First-principles data

[PET-MAD-S 1.6 (machine-learned potential)] SrMgS₂ (space group R3̄m) (remark: without LO-TO splitting): highest Γ-point phonon frequency = 287 cm⁻¹
[DFT (PBE)] SiZrO₄ (space group I4̄m2), -2.4% isotropic strain within the (001) plane (remark: without LO-TO splitting): highest Γ-point phonon frequency = 803 cm⁻¹ [experiment: unstrained SiZrO4 (zircon, tetragonal, I41/amd): highest zone-centre phonon 1008 cm⁻¹ (Raman spectroscopy)]
[DFT (PBE)] CoNi₃Si₈ (space group Pmmm), -1% isotropic strain within the (001) plane (remark: without LO-TO splitting): highest Γ-point phonon frequency = 428 cm⁻¹
[DFT-LDA] boron nitride (space group Fmm2), -3% uniaxial strain parallel to [010] (remark: without LO-TO splitting): highest Γ-point phonon frequency = 1380 cm⁻¹ [experiment: unstrained BN (hexagonal, P63/mmc): highest zone-centre phonon 1370 cm⁻¹ (Lorentz oscillator parameters from literature infrared data)]
[DFT (PBEsol)] NaAg₃I₄ (space group P4̄3m) (remark: without LO-TO splitting): highest Γ-point phonon frequency = 160 cm⁻¹
[r2SCAN meta-GGA] Cd₂Cl₃Br (space group P6̄m2) (remark: without LO-TO splitting): highest Γ-point phonon frequency = 296 cm⁻¹
[GFN1-xTB (tight binding)] vanadium(III) nitride (space group P6₃/mmc), -0.5% isotropic strain within the (0001) plane (remark: without LO-TO splitting): highest Γ-point phonon frequency = 459 cm⁻¹
[PET-MAD-S 1.6 (machine-learned potential)] Ge₃Sn₂Te₅ (space group C2/m) (remark: without LO-TO splitting): highest Γ-point phonon frequency = 124 cm⁻¹